DFT results

PET-OMat-S (machine-learned potential) run on InGa2AlSb4 (Pmm2), at 6 GPa (remark: without LO-TO splitting) finished: maximum zone-center phonon frequency (no LO-TO splitting) = 349 cm⁻¹
DFT-PBE run on A15 Mo₃Pt (remark: without LO-TO splitting) finished: maximum zone-center phonon frequency (no LO-TO splitting) = 252 cm⁻¹
DFT-PBEsol run on ScAlN2 (P4/mmm) (remark: without LO-TO splitting) finished: maximum zone-center phonon frequency (no LO-TO splitting) = 630 cm⁻¹
DFT-PBE run on hexagonal La₂SSe₂ (P6̄m2, No. 187) (remark: without LO-TO splitting) finished: maximum zone-center phonon frequency (no LO-TO splitting) = 303 cm⁻¹
DFT-PBE run on cubic tin disulfide (SnS₂) (Pa3̄, No. 205) (remark: without LO-TO splitting) finished: maximum zone-center phonon frequency (no LO-TO splitting) = 296 cm⁻¹; vs measured: SnS2 (P-3m1): highest zone-centre phonon = 339 cm⁻¹ (single crystal, room-temperature far-infrared reflectivity)
PET-OMAD-S (machine-learned potential) run on trigonal Zn₆S₃SeTe₂ (P3m1, No. 156) (remark: without LO-TO splitting) finished: maximum zone-center phonon frequency (no LO-TO splitting) = 320 cm⁻¹
DFT (r2SCAN) run on hexagonal CaCuP (P6₃/mmc, No. 194), uniaxially strained by +1.5% along [0001] (remark: without LO-TO splitting) finished: maximum zone-center phonon frequency (no LO-TO splitting) = 301 cm⁻¹
PET-OMat-S (machine-learned potential) run on rhombohedral GdYBi₂ (R3̄m, No. 166) (remark: without LO-TO splitting) finished: maximum zone-center phonon frequency (no LO-TO splitting) = 146 cm⁻¹
GFN1-xTB (tight binding) run on c-boron phosphide (remark: without LO-TO splitting) finished: maximum zone-center phonon frequency (no LO-TO splitting) = 783 cm⁻¹; vs measured: highest zone-centre phonon = 794 cm⁻¹ (zinc blende, 300 K, Raman scattering)
DFT (r2SCAN) run on orthorhombic InAlPSb (Pmm2, No. 25), in the InGaPSb lattice (remark: without LO-TO splitting) finished: maximum zone-center phonon frequency (no LO-TO splitting) = 366 cm⁻¹
PET-MAD-S 1.6 (machine-learned potential) run on hexagonal LiBeSb (P6₃/mmc, No. 194) (remark: without LO-TO splitting) finished: maximum zone-center phonon frequency (no LO-TO splitting) = 537 cm⁻¹
DFT-PBE run on lithium fluoride (LiF), (001) in-plane biaxial strain of +1% (remark: without LO-TO splitting) finished: maximum zone-center phonon frequency (no LO-TO splitting) = 298 cm⁻¹; vs measured: unstrained LiF (Fm-3m): highest zone-centre phonon = 305.2 cm⁻¹
DFT (LDA) run on orthorhombic NbMo (Cmmm, No. 65) (remark: without LO-TO splitting) finished: maximum zone-center phonon frequency (no LO-TO splitting) = 257 cm⁻¹
DFT-PBEsol run on SnSi2Ge3 (Imm2), -1% uniaxial strain along [001] (remark: without LO-TO splitting) finished: maximum zone-center phonon frequency (no LO-TO splitting) = 402 cm⁻¹
PET-OMAD-S (machine-learned potential) run on orthorhombic W₂MoSi₆ (C222, No. 21), (010) in-plane biaxial strain of -3% (remark: without LO-TO splitting) finished: maximum zone-center phonon frequency (no LO-TO splitting) = 459 cm⁻¹
MACE-MPA-0 (machine-learned potential) run on tetragonal CdZnS₂ (P4̄m2, No. 115), uniaxially strained by -1.5% along [100] (remark: without LO-TO splitting) finished: maximum zone-center phonon frequency (no LO-TO splitting) = 292 cm⁻¹
DFT-PBE run on orthorhombic Sc₂InN₃ (Immm, No. 71), P = 4 GPa (remark: without LO-TO splitting) finished: maximum zone-center phonon frequency (no LO-TO splitting) = 547 cm⁻¹
MACE-MPA-0+D3(BJ) (machine-learned potential) run on Al2B2N2AsP (P-6m2), +3.6% shear strain between [11-20] and [0001] (remark: doubtful: it relaxed to a cell whose proportions differ from the given one's by over 8%; without LO-TO splitting) finished: maximum zone-center phonon frequency (no LO-TO splitting) = 839 cm⁻¹
PET-OMat-S (machine-learned potential) run on AgGaSSe, sheet, on the lattice of InGaSSe (remark: without LO-TO splitting) finished: maximum zone-center phonon frequency (no LO-TO splitting) = 247 cm⁻¹
DFT (r2SCAN) run on monoclinic SiGe (P2₁/m, No. 11), (001) in-plane biaxial strain of +2% (remark: without LO-TO splitting) finished: maximum zone-center phonon frequency (no LO-TO splitting) = 480 cm⁻¹; vs measured: Si0.5Ge0.5 (diamond-type random alloy, Fd-3m): highest zone-centre phonon = 490 cm⁻¹ (film, 300 K, Raman scattering)
DFT-PBEsol run on cubic SnSiO₄ (F4̄3m, No. 216) (remark: without LO-TO splitting) finished: maximum zone-center phonon frequency (no LO-TO splitting) = 1080 cm⁻¹
PET-MAD-S 1.6 (machine-learned potential) run on cubic Li₂CuBi (Fm3̄m, No. 225), P = 16 GPa (remark: without LO-TO splitting) finished: maximum zone-center phonon frequency (no LO-TO splitting) = 451 cm⁻¹
CHGNet 0.3.0 (machine-learned potential) run on B2 ruthenium aluminide, (001) in-plane biaxial strain of +1.5% (remark: without LO-TO splitting) finished: maximum zone-center phonon frequency (no LO-TO splitting) = 168 cm⁻¹
SevenNet-l3i5 (machine-learned potential) run on cubic ZrIr₄Al (F4̄3m, No. 216) (remark: without LO-TO splitting) finished: maximum zone-center phonon frequency (no LO-TO splitting) = 248 cm⁻¹